TaMo3S5Te3 [Pm]; r2SCAN+D3(BJ); atomic volume: 20.9 A^3/atom
Au4GaPb [No. 146], at 12 GPa; SevenNet-l3i5 (machine-learned potential); atomic volume: 18.5 A^3/atom
Pb3HfTi2O9 [No. 65]; SevenNet-0+D3(BJ) (machine-learned potential); atomic volume: 13.0 A^3/atom
Hg2Cd [No. 139]; rVV10; atomic volume: 25.6 A^3/atom
SrSc2TiO6 [No. 155]; MACE-MPA-0 (machine-learned potential); atomic volume: 13.0 A^3/atom
In3GaO6 [No. 146]; PET-OMat-S (machine-learned potential); atomic volume: 12.4 A^3/atom
RbOH [No. 63], -2% biaxial strain in the (001) plane; PET-OMat-S+D3(BJ) (machine-learned potential); atomic volume: 16.6 A^3/atom
BaAl2ZrO6 [No. 123]; SevenNet-l3i5 (machine-learned potential); atomic volume: 10.8 A^3/atom
TaAs2 [No. 139]; rev-vdW-DF2; atomic volume: 17.0 A^3/atom
BiSb3Se6 [No. 160]; PET-OMat-S+D3(BJ) (machine-learned potential); atomic volume: 26.9 A^3/atom
SrTiO3 [Imma], -1% uniaxial strain along [100]; CHGNet 0.3.0 (machine-learned potential); atomic volume: 12.2 A^3/atom; vs experiment: unstrained SrTiO3 (Pm-3m): volume = 11.91 Å³/atom (diffraction)
Nb4CN3 [No. 65]; DFT-r2SCAN; atomic volume: 10.9 A^3/atom
NaAs [No. 19], at 1 GPa; PET-OMat-S (machine-learned potential); atomic volume: 24.0 A^3/atom
beta-GaSe; PBE+D3(BJ); atomic volume: 24.5 A^3/atom; vs experiment: volume = 24.13 Å³/atom (diffraction)
TiZrO4 [Cmmm]; MACE-MPA-0 (machine-learned potential); atomic volume: 12.0 A^3/atom
MnFe2NiO6 [No. 2]; PBE+U; atomic volume: 10.3 A^3/atom